Computed values

At the r2SCAN meta-GGA level, V2Au6AlC [P2/m, No. 10] shows a heat of formation of -0.26 eV atom⁻¹.
At the DFT (PBEsol) level, the AlN/GaN heterojunction at −2.4% strain with TiN as the gate, a 7 ML barrier and In in atomic plane 3 of the channel (remark: planes in order from the GaN) shows a sheet carrier density of 11.7 10¹²/cm², an average potential barrier height of 1.97 eV, a lowest buckling distance among the nitride planes of 0.60 Å, a 2DEG depth z_2DEG of 5.80 Å and a sub-band separation of 1.16 eV.
According to r2SCAN+rVV10, K2PdF6 [P-3m1] has a calculated density of 3.94 g/cm^3, a decomposition energy (negative if stable) of -121 meV per atom and an atomization energy per atom of 3.66 eV atom⁻¹.
According to VASP (PBEsol), the YZn (B2) structure at a richness in zinc of 0.6 has a {100} facet fraction of 22.3 %, an average work function of 3.38 eV and a mean surface stress of 0.723 N/m.
According to r2SCAN+rVV10, Ag3Se4Cl [R3m, No. 160] has a net spin moment of 0.00 μ_B/atom.
At the r2SCAN meta-GGA level, CsBr2F [P4/mmm, No. 123] shows a volume per atom of 33.6 Å³/atom.
According to DFT (PBE), the (210) face of Sc3Ir [Pm-3m, No. 221] (remark: perhaps lowered by a distortion) has a surface energy σ of 0.82 J m-2.
At the HSE06+D3 level, Tl3SbTeS2 [P2_12_12_1, No. 19] shows a theoretical energy band gap of 1.38 eV.
According to r2SCAN meta-GGA, Y2Ni2Sn [Immm, No. 71] has a volume per atom of 19.8 Å³/atom.
At the RPBE level, the (103) face of ErPd2Si2 [I4/mmm, No. 139] shows an energy of nitrogen adsorption with the revised Perdew–Burke–Ernzerhof (RPBE) functional of -1.17 eV.
At the DFT code (PBEsol) level, HfO2: monoclinic HfO2 with 1 C and 1 F added, and 3 O removed, in charge state −1, structure e08188 shows a relative energy (starting structure = 0) of -0.60 eV.
According to VASP (PBEsol), the Ca-doped Ag Σ5(310) grain boundary has a grain-boundary energy γ_GB of -0.042 J m-2, an interfacial work of separation of 2.06 J m-2, a solute segregation energy ΔE_seg of -1.10 eV per solute and a segregation energy ΔE_seg for the least favourably bound solute atom of -1.10 eV.
According to r2SCAN meta-GGA, BaAl3 [Cmcm, No. 63] has a heat of formation of -0.25 eV atom⁻¹.
At the r2SCAN meta-GGA level, Ba5Cd4Zn6O15 [C2/m] shows a volume per atom of 14.4 Å³/atom.
According to r2SCAN meta-GGA, parkerite (Ni3Bi2S2) has a volume per atom of 18.4 Å³/atom. Experiment gives it a volume of 18.28 Å³/atom (diffraction).
At the r2SCAN meta-GGA level, LiBr·H2O [Cmcm, No. 63] shows a net spin moment of 0.00 μ_B/atom.
At the r2SCAN+rVV10 level, the (0001) surface of BaGaGeH [P3m1] (remark: may be polar) shows a surface energy σ of 0.91 J m-2.
At the DFT (PBE) level, the (211) face of L12 NbZn3 shows a surface energy σ of 1.93 J m-2.
At the r2SCAN meta-GGA level, Cu3As [P63/mmc] shows a heat of formation of 0.10 eV atom⁻¹. When Cu3As (phase not stated) is measured, the formation enthalpy is -2.8 kcal/mol (298 K).
At the r2SCAN+rVV10 level, Ag2ZnCl4 [Fd-3m, No. 227] shows a theoretical energy band gap of 2.45 eV.
According to HSE06 defect energies with mass action, WSe2, doped with 10^19.7 cm⁻³ As, grown at 1100 °C with anion share 0.15 and 10^−3.5 bar of hydrogen, annealed at 425 °C (remark: in holes, at the solubility limit) has a log10 of the maximum achievable doping in cm⁻³ of 19.06.
According to r2SCAN+rVV10, against HSE06's band edges, the point defect H_i in calcium nitride fluoride [I4_1/amd, No. 141] has a donor ionization energy of 1.17 eV, an acceptor energy level E_A measured from the top of the valence band of 1.69 eV and a deepest defect level measured from the nearest band edge of 1.17 eV.
At the r2SCAN+rVV10 level, the (001) face of mercury thioindate [P2_1/m, No. 11] shows an IP of 6.56 eV.
According to VASP (PBEsol, Makov-Payne), three-coordinated O vacancy next to the Sc dopant in ZrO2 (Δμ(O) = −4 eV) (remark: Fermi level 2 eV below the conduction edge) has a formation energy of the defect of 0.419 eV.